Computed values

Calculations on the hafnium tantalum nitride HfTa$_2$N$_3$ (P-3m1) with AM05 yield a volume per atom of 11 Å3/atom.
Experiment gives CoFe (Pm-3m) at ambient pressure a volume of 11.66 Å³/atom (diffraction). With PBEsol, we obtain for B2 CoFe (Pm-3m) (at 1.5 GPa) a volume per atom of 11 Å3/atom.